Computed values

Experimentally, Sb (R-3m) has a volume of 29.99 Å³/atom (78 K, diffraction). According to PET-MAD-S 1.6 (machine-learned potential), rhombohedral antimony has a volume of 31.7 Å³/atom. In experiments on RhAl (Pm-3m), the density is 8.1 g/cm³ (X-ray) and a = 2.99 Å (CsCl type). At the PBEsol level, CsCl-type rhodium aluminide shows a density of 8.214 g/cm³, a mean distance to the nearest neighbour of 2.574 Å, a lattice constant a of 2.972 Å and a mean distance from the Rh site to its 8 nearest neighbours of 2.574 Å. According to LDA, rutile osmium dioxide (constrained to the RhO2 lattice) has a density of states within about 0.2 eV of the Fermi level of 0.587 states/eV per atom. As measured, SiC (F-43m) has an electron mobility of 800 cm²/(V s) (295 K, Hall mobility) and a hole mobility of 100 cm²/(V s) (3C, 298 K, low doping). At the PBEsol on HSE06 bands with spin–orbit coupling level, 3C-SiC (space group F-43m) shows an electron mobility at 300 K (mean over directions) of 2053 cm²/(V s), an electron mobility at 300 K (in the strained plane, on average) of 2053 cm²/(V s), an electron mobility at 300 K (normal to the strained plane) of 2053 cm²/(V s), a hole mobility at 300 K (mean over directions) of 168.0 cm²/(V s), a hole mobility at 300 K (in the strained plane, on average) of 168.0 cm²/(V s) and a hole mobility at 300 K (normal to the strained plane) of 168.0 cm²/(V s).